Computed values

* CuCs2BrCl6 [I4/mmm]: HLE17 (remark: doubtful) hole mass (harmonic mean over directions) 1.098 m_e
* Nb2PdS6 [C2/m]: r²SCAN+D3(BJ) volume 19 Å³ per atom
* C3H6N8 [P-1], external pressure of 1 GPa: rVV10 volume 8 Å³ per atom; vs measured: C3H6N8 (P-1) at ambient pressure: volume = 8.57 Å³/atom (150 K, diffraction)
* Al5RuTi [P4/mmm]: r2SCAN density of states within about 0.2 eV of the Fermi level 0.385 states/eV per atom
* TaIr3Al2 [P4/mmm], at 20 GPa: HSE06 density of states within about 0.2 eV of the Fermi level 0.208 states/eV per atom
* ordered Si0.5Ge0.25Sn0.25 [P2/m], +1% (010) biaxial strain: r2SCAN longest distance from Ge to its first shell of neighbours 2.571 Å, strain normal to the (010) plane -0.579 %
* Cu2TlAlSe4 [C2]: PBEsol volume 23 Å³ per atom
* Cs2UO2Cl4 (cesium uranyl chloride) [C2/m]: LDA+U volume 26 Å³ per atom; vs measured: volume = 28.39 Å³/atom (20 K, diffraction)
* CuCr4AlSe8 [F-43m]: PBEsol magnetic moment 0.9 μB per atom
* BiSr4Br5 [C2/m]: BLYP hole mass (harmonic mean over directions) 0.552 m_e
* NbSe2 (niobium diselenide) [P63/mmc], -3% (0001) biaxial strain: GFN1-xTB (tight binding) volume 17 Å³ per atom; vs measured: unstrained NbSe2 (P-6m2): volume = 21.56 Å³/atom (diffraction)
* MnGeF6 [P-1]: HSE06 shear modulus (Hill average) 23.15 GPa, Young's modulus (Hill average) 49.10 GPa, highest zone-centre vibration of the computed cell 659.2 cm⁻¹, largest spin moment on one atom 4.492 μB, Poisson's ratio (Hill average) 0.061, longitudinal speed of sound in a polycrystal 3.701 km/s